formula & space group & system & method & remark & result & lab value \\
\hline
Ba2HgSb2 & Cmc2_1 & neutral Vac_Hg center, 30-site supercell, all Δμ = 0 relative to the elemental phases & r2SCAN & doubtful & E_f 1.66 eV & - \\
Li2O & P4_2/mnm & (001) face, 9.2 Å thick & r2SCAN+D4 & - & theoretical electronic band gap 3.67 eV & bulk Li2O (Fm-3m): optical gap = 6.6 eV (optical absorption) \\
TiTaMoCo & F-43m & (110) face, 6.5 Å thick & N12 & doubtful & average DOS within approximately ±0.2 eV of the Fermi level 1.129 states/eV per atom & - \\
SrCaMgAsSb & Cmc2_1 & (100) face, 9.0 Å thick & PBEsol & - & ionization potential 3.72 eV & - \\
AlGa4NP4 & Cm & - & PBEsol & - & ΔE_mix vs. Imm2 Ga5NP4 and Imm2 Al5NP4 -10.01 meV atom⁻¹ & - \\
UO3 & P2_12_12_1 & - & mTASK & - & theoretical largest eigenvalue gap in the neighborhood of the Fermi level 2.510 eV; theoretical E_LUMO − E_HOMO 2.510 eV & UO3 (phase not stated): band gap = 2.3 eV \\
MoAl5 & P6_322 & Sb_Al center (site 1 of 3), 1 in every 30 substituted & PBEsol & - & lattice parameter along the a axis 4.913 angstrom; lattice parameter c 8.847 angstrom; avg. dopant–NN distance (12 neighbors) 2.862 angstrom; volumetric strain based on volume per atom 1.682 % & - \\
AgAuAl2O4 & P-6m2 & neutral Ag_Al center, calculated in a cell of 32 atoms & r2SCAN0 & - & theoretical largest eigenvalue gap in the neighborhood of the Fermi level 1.406 eV; theoretical E_LUMO − E_HOMO 0.000 eV; net spin magnetic moment per cell 0.000 μB; maximum local spin moment 0.000 μB & - \\
In3Ga2AlN6 & R3 & Cd_Ga center (site 1 of 2), 1 in every 4 substituted & SCAN+rVV10 & doubtful: it includes the strain energy of another functional's geometry & energy of substitution 2.93 eV & - \\
TiAuAl & - & thin film exposing the (11-20) face, ~11 Å thick, outermost Al replaced by Ga & r2SCAN & doubtful & work function Φ 4.60 eV & - \\
Fe4IrAl5 & - & thin film exposing the (110) face, ~8 Å thick & HSE06 & - & theoretical electronic band gap 0.00 eV & - \\
Rb2PdCl3I & Amm2 & - & r2SCAN+rVV10 & - & electron band mass 0.79 m₀ & - \\